Al2GeSe (I-42d)
functional: DD-r²SCANH with spin-orbit coupling
computed E_gap: 1.99 eV

Cu8Ga7AlO16 (P1)
functional: DD-r²SCANH with spin-orbit coupling
computed E_gap: 1.57 eV

PdZrF6 (R-3)
functional: HSE
computed E_gap: 4.34 eV

Cd31CrO16Te16 (C2)
functional: HSE
computed E_gap: 0.00 eV

Ni5SiB (Cc)
functional: r²SCAN
computed E_gap: 0.00 eV

ScCu4In (F-43m)
functional: r²SCAN
computed E_gap: 0.00 eV

Mg2GaPN4 (Pmn21)
functional: HSE
computed E_gap: 4.05 eV

thortveitite-type Sc2Si2O7
functional: HSE
computed E_gap: 6.42 eV

Y5Zn2Bi (I4/mcm)
functional: r²SCAN+rVV10
computed E_gap: 0.00 eV

Li2CaSiO4 (I-42m)
functional: HSE
computed E_gap: 7.29 eV

TiSnO4 (P-421m)
functional: HSE
computed E_gap: 3.50 eV

ScAl2Ge (I4/mmm)
functional: r²SCAN
computed E_gap: 0.00 eV

Ba3HfTa4O15 (Pc)
functional: r²SCAN
computed E_gap: 2.91 eV

SrO3 (Aea2)
functional: HSE
computed E_gap: 4.50 eV

AgHg2AlS4 (I-42m)
functional: HSE
computed E_gap: 1.57 eV

Bi2MoO6 (Cmce)
functional: HSE
computed E_gap: 0.90 eV
measured: Bi2MoO6 (Pca21): optical gap 2.66 eV (powder, microspheres, Tauc plot)

Ta54F (P-4m2), no spin
functional: r²SCAN
computed E_gap: 0.00 eV

Mg5Se4S (Immm)
functional: G0W0 with spin-orbit coupling
computed E_gap: 3.56 eV

Pr3UO7 (Cmcm)
functional: HSE
remark: 4f levels left out
computed E_gap: 3.63 eV

InGaSe3 (P61)
functional: r²SCAN+rVV10
computed E_gap: 1.87 eV

NbCo2B4 (Immm)
functional: r²SCAN
computed E_gap: 0.00 eV

Bi7OsSb24S48 (P1)
functional: HSE
computed E_gap: 1.11 eV

Ba8Zn15BeO24 (Fmm2)
functional: r²SCANh
computed E_gap: 3.15 eV

In6Se7 (P21/m)
functional: HSE
computed E_gap: 0.42 eV
measured: band gap 0.34 eV (monoclinic, In6Te7 type, indirect)

Ca8Ti8Te7SeO48 (P312)
functional: r²SCANh
computed E_gap: 3.89 eV

MgAsS3 (C2/m)
functional: HSE
computed E_gap: 3.17 eV

Gd24BiGa7O48 (Cm)
functional: HSE
computed E_gap: 3.71 eV

h-YInO3
functional: HSE
computed E_gap: 3.57 eV
measured: band gap 3.8 eV (powder, diffuse reflectance edge)

γ-Li2BeSiO4
functional: HSE
computed E_gap: 7.73 eV

NiC8O2N6H12S2 (P21/c)
functional: HSE
computed E_gap: 5.27 eV

Ca12CrV7O32 (P1)
functional: HSE
computed E_gap: 2.62 eV

Cu2GeTeSe2 (Imm2)
functional: HSE
computed E_gap: 0.47 eV